First-principles data

PdGeTeO6 in P312 was studied in DFT (r2SCAN), where its energy above the lowest-energy combination of other phases equals 30 meV per atom. Within DFT (r2SCAN), Heusler Rh₂MnSn in Fm3̄m, #225 is found to have a compression modulus of 187 GPa. monoclinic Ca₂CrNbO₆ in P2₁/c, #14 was studied in r²SCAN+U, where its formation energy from the elements equals -3.10 eV/atom. Within r²SCAN+D4, monoclinic NH₂Cl₃ in P2₁/m, #11 is found to have a V/N of 15.9 Å^3/atom. Within DFT (r2SCAN), monoclinic Ag₃VO₄ in C2/c, #15 is found to have a theoretical Eg of 1.36 eV. Within DFT (PBE), skutterudite CoAs₃ is found to have a V/N of 17.6 Å^3/atom. When CoAs3 (Im-3) is measured, the volume is 17.20 Å³/atom (diffraction). orthorhombic Fe₂O₃ in Cmc2₁, #36 was studied in PBE+U, where its V/N equals 16.4 Å^3/atom. In the lab, Fe2O3 (R-3c) shows a volume of 10.06 Å³/atom (diffraction). orthorhombic Cs₂AgAs in Cmcm, #63 was studied in DFT (r2SCAN), where its mass density equals 5.04 g/cm^3, its energy above the lowest-energy combination of other phases equals -44 meV per atom and its crystal binding energy relative to isolated atoms equals 2.26 eV/atom. Within HSE06 with spin-orbit coupling, CaBi2Te4 in R-3m is found to have a ΔEg (smallest vertical gap minus band gap, HSE06 with SOC) of 0.00 eV and a HSE06 band gap reduction due to spin-orbit coupling of 1.14 eV. tetragonal Ba₃Re₂O₇ in I4/mmm, #139 was studied in r²SCAN linear response, Monte Carlo, where its antiferromagnetic ordering temperature T_N from linear-response exchange parameters equals 789 K. Cs2AgSbBr6 double perovskite in Fm-3m was studied in hybrid DFT (HSE06), where its theoretical Eg equals 1.48 eV. As measured, it has a band gap of 1.64 eV (double perovskite, indirect). orthorhombic Cs₂Te in Pnma, #62 was studied in DFT (PBE), where its theoretical Eg (direct) equals 1.76 eV. As measured, it has a band gap of 3.3 eV.